{"compound": "Ag4CuAl3", "space_group": "P2/m", "system": "(110) surface, 12.3 Å film", "method": "HSEsol", "remark": "doubtful: it includes the strain energy of another functional's geometry", "surface energy σ [J/m2]": 0.97}
{"compound": "RuIr2NiAl4", "space_group": "P4mm, no. 99", "system": "Cu(Ir) (14-fold site), substitution level 1/8", "method": "r2SCAN", "substitutional energy [eV]": 1.82}
{"compound": "K2FeCuC6N6", "space_group": "P-1", "method": "PBEsol", "a-axis lattice constant [Å]": 6.758, "lattice constant b [Å]": 6.954, "c lattice constant [Å]": 7.011}
{"compound": "PtPd3Bi8", "space_group": "R-3, no. 148", "system": "(0001) face, film thickness 3.9 Å", "method": "optB88-vdW", "remark": "doubtful", "DOS near E_F (about ±0.2 eV) [states/eV per atom]": 0.271}
{"compound": "A15 Nb3Si", "space_group": "Pm-3n, no. 223", "system": "Ge(Si), substitution level 1/8", "method": "SG4", "remark": "doubtful: it includes the strain energy of another functional's geometry", "substitutional energy [eV]": 0.35}
{"compound": "CaAg2In", "space_group": "P6_3/mmc, no. 194", "method": "SOGGA", "DOS near E_F (about ±0.2 eV) [states/eV per atom]": 0.428}
{"compound": "LaCuO3", "space_group": "P21/c", "system": "(001) surface, 12.5 Å film", "method": "HSE06", "mean NN distance [Å]": 1.911, "vertical distance between the film's topmost and bottommost nuclei [Å]": 11.30, "minimum interatomic distance [Å]": 1.783}
{"compound": "Ba2Pt2Al", "space_group": "R-3m, no. 166", "system": "(11-20) face, film thickness 6.5 Å", "method": "HSE06", "remark": "doubtful: it includes the strain energy of another functional's geometry", "surface energy σ [J/m2]": 0.59}
{"compound": "rutile IrO2", "system": "(100) face, film thickness 11.2 Å", "method": "r2SCAN", "E_vac − E_F [eV]": 6.23}
{"compound": "Ga3AlN4", "space_group": "R3m", "method": "r2SCAN", "V/N [Å³/atom]": 11.1}
{"compound": "Cu5Al", "system": "(10-10) thin film, thickness ≈ 8 Å, indexed as {11-20} in the underlying hexagonal cell, Co substituted for the outermost Cu", "method": "PBEsol", "DOS near E_F (about ±0.2 eV) [states/eV per atom]": 0.905, "near-E_F spin polarization [%]": -61.39, "largest local spin magnetic moment μ_spin [Bohr magnetons]": 1.588}
{"compound": "HfSnS2", "space_group": "R-3m, no. 166", "system": "neutral V(Sn), 36-atom simulation cell", "method": "HSE12s", "DOS near E_F (about ±0.4 eV) [states/eV per atom]": 0.360}
{"compound": "CrB-type LaGa", "space_group": "Cmcm", "method": "r2SCAN", "a-axis lattice constant [Å]": 4.599, "lattice constant b [Å]": 11.48, "c lattice constant [Å]": 4.250, "calculated density [g/cm³]": 6.174, "mean NN distance [Å]": 2.931, "minimum interatomic distance [Å]": 2.626, "lab value": "a = 4.493 Å (on the paper's own axes)"}
{"compound": "ScIr2Ga7", "space_group": "Fmmm, no. 69", "system": "Al(Ga) (4-fold site), substitution level 1/21", "method": "r2SCAN", "a-axis lattice constant [Å]": 5.864, "lattice constant b [Å]": 5.872, "c lattice constant [Å]": 19.78, "avg. dopant–NN distance (2 neighbors) [Å]": 2.426, "lattice volume change on a per-atom basis [%]": -0.070}
{"compound": "Sr2AuGa4Ge3", "space_group": "P-4m2, no. 115", "method": "PBEsol+D3(BJ)", "DOS near E_F (about ±0.4 eV) [states/eV per atom]": 0.314}
{"compound": "FrRb2Ag3As2", "space_group": "R-3m", "system": "Si substituting for As, 1 in 8", "method": "mBEEF", "substitutional energy [eV]": 2.35}
{"compound": "YbAl3", "space_group": "Pm-3m, no. 221", "system": "(311) face, film thickness 7.6 Å", "method": "HSE06", "DOS near E_F (about ±0.2 eV) [states/eV per atom]": 0.341}
{"compound": "HfPdSi", "space_group": "Pnma", "system": "In substituting for Si, 1 in 8", "method": "r2SCAN", "substitutional energy [eV]": 2.15}
{"compound": "ordered LaGa0.5Al2.5", "space_group": "Amm2, no. 38", "method": "AM05", "DOS near E_F (about ±0.4 eV) [states/eV per atom]": 0.343}
{"compound": "PtPdNi2", "space_group": "R3m, no. 160", "system": "(11-20) face, film thickness 6.7 Å", "method": "r2SCAN", "mean NN distance [Å]": 2.479, "vertical distance between the film's topmost and bottommost nuclei [Å]": 5.434, "minimum interatomic distance [Å]": 2.357}
{"compound": "Ti2Cr2C3", "space_group": "R-3m, no. 166", "system": "(10-11) face, film thickness 10.1 Å", "method": "r2SCAN", "DOS near E_F (about ±0.2 eV) [states/eV per atom]": 0.525, "near-E_F spin polarization [%]": 17.22, "largest local spin magnetic moment μ_spin [Bohr magnetons]": 1.791}
{"compound": "BiRhBr6", "space_group": "C2, no. 5", "system": "two-dimensional crystal, 3 layers thick", "method": "HSE06+D3", "cleavage energy [J/m2]": 0.14}
{"compound": "AuAg4Al", "space_group": "Cmmm", "method": "r2SCAN", "DOS near E_F (about ±0.2 eV) [states/eV per atom]": 0.264}
{"compound": "FrNaH2", "space_group": "P4/nmm", "system": "(100) surface, 18.0 Å film", "method": "PET-MAD-S 1.6 (machine-learned potential)", "surface energy σ [J/m2]": 0.18}